Computed values

According to HSE, O substituting for F in LiBiF4 (I41/a) (1 in 16) has a computed maximum gap around the Fermi energy of 4.091 eV, a computed occupied-unoccupied gap of 1.692 eV, a M_tot per cell of 1 μB and a largest local magnetic moment (spin contribution) of 0.502 μB.

At the DD-r²SCANH level, a Va_Na⁰ center in NaRb₂P (P6₃/mmc, #194) (32 atoms per supercell) shows a computed maximum gap around the Fermi energy of 0.561 eV, a computed occupied-unoccupied gap of 0.000 eV, a M_tot per cell of 1 μB and a largest local magnetic moment (spin contribution) of 0.149 μB.

At the mTASK level, a Fe_Pt center in 1T-platinum disulphide (16.7% Fe-doped) shows a computed maximum gap around the Fermi energy of 0.263 eV and a computed occupied-unoccupied gap of 0.000 eV. Experiment gives undoped PtS2 (P-3m1) a band gap of 0.7 eV (powder, quoted from Hulliger).

According to MS-B86bl, a sheet of Cu2SnCl6 has a computed maximum gap around the Fermi energy of 2.733 eV and a computed occupied-unoccupied gap of 0.921 eV.

At the HSE level, a Ti_Zr⁰ center (site 1 of 2) in a sheet of PdTiZr₂Te₈ (36 atoms per supercell) shows a computed maximum gap around the Fermi energy of 0.221 eV and a computed occupied-unoccupied gap of 0.221 eV.

At the GGA-PBEsol level, a Lu_Ca center in CrCaF₅ (C2/c, #15) (on 1 of 4 sublattice sites) shows a computed maximum gap around the Fermi energy of 0.925 eV and a computed occupied-unoccupied gap of 0.000 eV.

According to WC, Pb₇S₄Se₃ (P1, #1) has a computed maximum gap around the Fermi energy of 0.232 eV and a computed occupied-unoccupied gap of 0.232 eV.

According to TASK, a Si_P center in Al₄GaP₄As (I4̄, #82) (on 1 of 16 sublattice sites) has a computed maximum gap around the Fermi energy of 2.180 eV and a computed occupied-unoccupied gap of 0.000 eV.

At the CAM-B3LYP level, a Sc_Zn center in zinc-blende ZnS (F4̄3m, #216) (on 1 of 27 sublattice sites) (remark: doubtful: the k-mesh, or the interpolation on it, may be too coarse) shows a computed maximum gap around the Fermi energy of 4.171 eV, a M_tot per cell of 1 μB and a largest local magnetic moment (spin contribution) of 0.015 μB. Measurements on undoped ZnS (zincblende, F-43m) find a band gap of 3.66 eV (300 K).

According to HSE, a Mn_Cu center in copper zinc tin sulphide (I4̄2m, #121) (12.5% Mn-doped) (remark: doubtful: the moment doesn't fit the electron count, so bands are partly filled on this k-mesh) has a computed maximum gap around the Fermi energy of 0.922 eV, a computed occupied-unoccupied gap of 0.000 eV, a M_tot per cell of 4.75 μB and a largest local magnetic moment (spin contribution) of 4.425 μB.

At the r²SCAN level, neutral vanadium on the Li site in V₂MnBaLi₂O₈ (P3̄, #147) (42 atoms per supercell) shows a computed maximum gap around the Fermi energy of 0.608 eV and a computed occupied-unoccupied gap of 0.439 eV.

At the GW (G0W0@r²SCAN) level, AgLaSeTe (R3̄m, #166) shows a computed maximum gap around the Fermi energy of 2.148 eV and a computed occupied-unoccupied gap of 2.148 eV.